Calculated properties

Compound  Space group  Case  Method  Remark  Result  experiment
Y₂Pt₃ZnGa₄  C222  Cu replacing Pt (4-fold site), 1/9 substitution  HSE06  -  density of states within about 0.4 eV of the Fermi energy 0.415 states/eV per atom  -
wolframite-type nickel molybdate  -  -  MGGAC  -  largest local spin magnetic moment μ_spin 1.658 Bohr magnetons  NiMoO4 (C2/m): ordered moment 1.62 μB (for Ni, 1.5 K, neutron powder diffraction)
WAgCu  I4mm  -  EAM (force field)  -  lowest optical phonon frequency at Γ (imaginary shown as negative) 98.20 cm⁻¹  -
K₂LiGaAs₂(110) surface  Cmce  d_slab = 9.6 Å  HSE06  -  surface energy γ 0.41 J m⁻²  -
MgCd2Hg4Te7  P1  Al substituting for Hg (site 2 of 4), 1 in 8  HSE06  doubtful  substitution energy 0.24 eV  -
CrCuAl₂  P4/mmm  neutral missing Cr atom, supercell of 32 atoms  HSEsol  -  density of states within about 0.4 eV of the Fermi energy 0.283 states/eV per atom; spin polarization P close to the Fermi level 4.99 %; net magnetic moment of the simulation cell (spin only) 20.14 Bohr magnetons; largest local spin magnetic moment μ_spin 3.378 Bohr magnetons  -
BaCuSF (barium copper sulfur fluoride)  -  (100) surface slab, approximately 8 Å thick  N12-SX  -  calculated band gap E_g 2.68 eV  -
Hf2Zr3C2N3  I4/mmm  (110) surface, 6.9 Å film  r2SCAN  -  surface energy γ 1.67 J m⁻²  -
Ba₂Pt₅Cu₅  Pmmm  neutral missing Pt atom (next to 4 Cu and 4 Pt), 24-atom cell, chemical potentials of the pure elements  PET-OMat-S (machine-learned potential)  -  E_form 1.64 eV  -
BaSr₂CaSb₂O(100) surface  I4mm  d_slab = 12.3 Å  LDA  doubtful: it includes the strain energy of another functional's geometry  surface energy γ 0.87 J m⁻²  -
MgBe₃Cd₂Se₆  P1  -  SevenNet-l3i5 (machine-learned potential)  -  K_0 54 GPa  -
SrCuSb(112̄0) surface  P6₃/mmc  d_slab = 8.9 Å  optPBE-vdW  -  E_vac − E_CBM 3.13 eV  -